Calculated properties

Formula & Space group & System & Method & Result & experimental value \\
\hline
tetragonal BaTiO3 & P4mm & - & r²SCAN & lattice constant a 3.982 Å; density 5.983 g/cm³; mean distance to the nearest neighbour 2.096 Å & a = 3.994, c = 4.038 Å (tetragonal, phase stable 263-397 K), density = 6000 kg/m³ (tetragonal) \\
ordered HgS$_{0.5}$Se$_{0.5}$ & Cm, monoclinic & +1.2% biaxial strain in the (001) plane & PBEsol & lattice constant a 15.91 Å; lattice constant b 4.307 Å; lattice constant c 7.317 Å; density 7.734 g/cm³; mean distance to the nearest neighbour 2.589 Å; shortest distance from Se to its first shell of neighbours 2.648 Å & - \\
ZrSnGeSi$_3$N$_8$ & R3m, rhombohedral & - & r²SCAN & lattice constant a 5.827 Å; lattice constant c 14.71 Å; density 5.513 g/cm³; mean distance to the nearest neighbour 1.911 Å; shortest distance from Ge to its first shell of neighbours 1.869 Å; longest distance from Ge to its first shell of neighbours 1.869 Å & - \\
ordered Hg$_{0.25}$Cd$_{0.75}$S$_{0.5}$Se$_{0.5}$ & P3m1, trigonal & +1% biaxial strain in the (0001) plane & PBEsol & lattice constant a 4.268 Å; lattice constant c 13.67 Å; density 5.853 g/cm³; mean distance to the nearest neighbour 2.579 Å; shortest distance from Hg to its first shell of neighbours 2.564 Å; longest distance from Hg to its first shell of neighbours 2.579 Å & - \\
TiB (titanium monoboride) & Pnma, orthorhombic & +1% biaxial strain in the (001) plane & LDA & lattice constant a 6.072 Å; lattice constant b 3.038 Å; lattice constant c 4.474 Å; density 4.722 g/cm³; mean distance to the nearest neighbour 2.062 Å; shortest distance from B to its first shell of neighbours 1.800 Å & TiB (Pnma): a = 6.12, b = 3.06, c = 4.56 Å (diffraction, on the paper's own axes); unstrained TiB (Pnma): density = 4.52 g/cm³ \\
HfPtS$_4$ & P2/m, monoclinic & - & rev-vdW-DF2 & lattice constant a 5.740 Å; lattice constant b 3.607 Å; lattice constant c 5.910 Å; density 6.814 g/cm³; mean distance to the nearest neighbour 2.453 Å; β of the conventional cell 92.05 ° & - \\
ordered Hf$_{0.5}$Zr$_{0.5}$O$_2$ & Pc, monoclinic & - & PBEsol & lattice constant a 5.056 Å; lattice constant b 5.034 Å; lattice constant c 5.240 Å; density 8.310 g/cm³; mean distance to the nearest neighbour 2.063 Å; β of the conventional cell 90.16 ° & - \\
BiCuSeO & P4/nmm & -2% biaxial strain in the (110) plane & PBEsol & lattice constant a 3.896 Å; lattice constant c 8.710 Å; density 9.238 g/cm³; mean distance to the nearest neighbour 2.394 Å; shortest distance from Se to its first shell of neighbours 2.471 Å; longest distance from Se to its first shell of neighbours 2.471 Å & unstrained BiCuSeO (P4/nmm): density = 8.9 g/cm³ (298 K, theoretical density from unit cell); unstrained BiCuSeO (P4/nmm): a = 3.93, c = 8.932 Å (293 K, neutron powder diffraction) \\